| compound | space group | case | observed | method | remark | result |
|---|---|---|---|---|---|---|
| Cd6S2Se3Te | Cm | -1.6% biaxial strain in the (001) plane | - | PBE0-1/3 | - | calculated electronic band gap 2.41 eV |
| BiKN2 | #227 | - | - | DFT-PBEsol | - | power reflection coefficient at 589 nm 9.967 %; refractive index at 589 nm 1.510; extinction coefficient κ (λ = 589 nm) 0.639; refractive index at 193 nm 1.619; extinction coefficient κ (λ = 193 nm) 1.014 |
| AuIF6 | #71 | - | - | DFT-PBEsol | without LO-TO splitting | highest optical phonon frequency at Γ 441 cm-1 |
| caesium cyanide (CsCN) | #59 | - | - | DFT-HSE06 | - | lowest optical-branch frequency at the BZ center (negative for an imaginary mode) 30.18 cm-1 |
| AlLiCu4 | #12 | +2% uniaxial deformation along [001] | - | DFT-r2SCAN | - | cell volume per atom 12.1 Å³/atom |
| C2H4N2S2 | #14 | - | - | MS1 | doubtful: it includes the strain energy of another functional's geometry | heat of formation 0.04 eV atom⁻¹ |
| ZrPbN2 | #166 | - | - | BEEF-vdW | - | lowest optical-branch frequency at the BZ center (negative for an imaginary mode) -102.0 cm-1 |
| PdOF3 | #12 | - | - | DFT (LDA) | doubtful: it includes the strain energy of another functional's geometry | heat of formation -0.96 eV atom⁻¹ |
| NiAs-type niobium(II) sulfide | - | NiAs-type before relaxation | volume = 15.42 Å³/atom (diffraction) | MS-PBEl | - | cell volume per atom 15.5 Å³/atom |
| AuIrBa2 | #160 | - | - | revTPSS | doubtful: the average over energy may be far from the value at the Fermi level itself, and can even change the other way | near-Fermi-level density of states (DOS, window half-width ≈ 0.2 eV) 0.724 states/eV per atom |
| AuIr2Zr | #123 | +1% uniaxial deformation along [001] | - | DFT-r2SCAN | - | cell volume per atom 16.3 Å³/atom |
| inverse spinel dimagnesium titanate | #74 | -3% (010) biaxial strain | - | MACE-MPA-0 (machine-learned potential) | - | E_strain 19.40 meV/atom; average in-plane stress (tensile positive) -9.536 GPa |
| TlNa2AsO4 | #121 | - | - | SevenNet-l3i5 (machine-learned potential) | - | polycrystalline shear modulus in the Voigt-Reuss-Hill approximation 14.92 GPa; polycrystalline Young's modulus (Hill) 39.98 GPa; elastic tensor component C11 82.63 GPa; elastic tensor component C12 31.57 GPa; elastic tensor component C13 35.80 GPa; elastic tensor component C33 37.88 GPa |
| Ti10B5CSi4 | #6 | +0.5% uniaxial deformation along [100] | - | DFT-r2SCAN | - | longest center-to-vertex distance in the C coordination polyhedron 2.229 Å; mean ε_trans -0.148 % |
| Ca2Cs2H2Cl3F | #63 | - | - | DFT-PBEsol | - | relative permittivity εr (electronic contribution, averaged over directions) 2.974; orientationally averaged refractive index in the long-wavelength limit 1.725 |
| V6Cr5In | Immm | - | - | DFT-PBEsol | - | lowest optical-branch frequency at the BZ center (negative for an imaginary mode) 128.4 cm-1 |